MACE-MPA-0 (machine-learned potential) run on cubic KTaO3, +1% (110) biaxial strain, out-of-plane dimension fixed finished: energy relative to the unstrained cell = 3.347 meV/atom, mean in-plane stress, positive in tension = 4.006 GPa
HSE12 run on Be3ZnTe3S in Imm2, No. 44, ordered Cm structure with 42% unlike-atom pairs finished: hole mass (harmonic mean over directions) = 0.312 m_e
r²SCAN run on Pb2PtO2F2 in I4/mmm, No. 139 finished: volume = 16 Å³/atom
GGA-PBEsol run on C15 HoAl2 (remark: not the ground state) finished: lattice constant a = 7.766 Å, density = 6.210 g/cm³, mean distance to the nearest neighbour = 2.903 Å [lab value: a = 7.81 Å, density = 6.095 g/cm³ (X-ray density)]
HSE run on TiV2W in Immm, No. 71, -1% (100) biaxial strain finished: computed band gap = 0.0 eV
B1WC run on CFN in Imm2, No. 44, P = 2 GPa finished: computed band gap = 7.3 eV
r²SCAN run on ErAuAg in I4mm finished: density of states within about 0.2 eV of the Fermi level = 1.603 states/eV per atom, mean Fermi velocity = 1.396 10⁵ m/s, spin polarisation near the Fermi level = -79.80 %, largest spin moment on one atom = 2.798 μB
r2SCAN+D3(BJ) run on TaMo4Se10 in P1 finished: longest distance from Ta to its first shell of neighbours = 2.570 Å
LDA run on 6R-TaS2, -1.5% (0001) biaxial strain finished: computed band gap = 0.0 eV
HSE run on Ba3Pb2Nb4O15 in P3m1, No. 156 finished: formation energy = -2.7 eV/atom
optB88-vdW run on Cu3Al5 in C2/m, No. 12 finished: density of states within about 0.2 eV of the Fermi level = 0.318 states/eV per atom
HSE06+D3(BJ) run on V3Te4Se2 in P3m1, No. 156 finished: computed band gap = 0.0 eV
GGA-PBEsol run on Nb3Ti4Ge4 in Immm, No. 71 finished: density of states within about 0.4 eV of the Fermi level = 0.731 states/eV per atom
HSE run on Cd2Zn4STe2Se3 in Cm, No. 8, -3% (001) biaxial strain finished: computed smallest direct gap = 1.770 eV, mean in-plane stress, positive in tension = -3.402 GPa
r²SCAN run on CaMg2Pt in Cmcm, No. 63 finished: density of states within about 0.2 eV of the Fermi level = 0.560 states/eV per atom
GGA-PBEsol run on EuZnSbF in P4/nmm finished: lattice constant a = 4.235 Å, lattice constant c = 9.038 Å, density = 7.335 g/cm³, mean distance to the nearest neighbour = 2.607 Å [lab value: a = 4.285, c = 9.424 Å (powder)]
HSE run on ZnFe2O4 in Imma, No. 74 finished: computed band gap = 2.7 eV [lab value: ZnFe2O4 (spinel, Fd-3m): optical gap = 1.9 eV (bulk)]
LDA run on Hf2Pt2Co2ZnGa in P-4m2, No. 115 finished: computed band gap = 0.0 eV
HISS run on RuCo3Pt2Ni2 in P-4m2, No. 115, P = 4 GPa finished: magnetic moment = 1.4 μB/atom
GGA-PBEsol run on Ti3MoAl2 in P4/mmm, No. 123, P = 6 GPa finished: density of states within about 0.2 eV of the Fermi level = 0.640 states/eV per atom
SevenNet-l3i5 (machine-learned potential) run on monoclinic WP2 finished: volume = 15 Å³/atom [lab value: volume = 14.60 Å³/atom (diffraction)]
vdW-DF3-opt1 run on CsCN in Pmmn, No. 59 finished: shear modulus (Hill average) = 3.09 GPa, Young's modulus (Hill average) = 8.67 GPa, Poisson's ratio (Hill average) = 0.403, longitudinal speed of sound in a polycrystal = 2.516 km/s, transverse speed of sound in a polycrystal = 1.015 km/s
r²SCAN run on Zr5Cr in Cmmm, No. 65 finished: magnetic moment = 0.3 μB/atom
r²SCAN run on EuCuSF in P4/nmm, +1% uniaxial strain along [001] finished: volume = 16 Å³/atom [lab value: unstrained EuCuSF (P4/nmm): volume = 16.85 Å³/atom (diffraction)]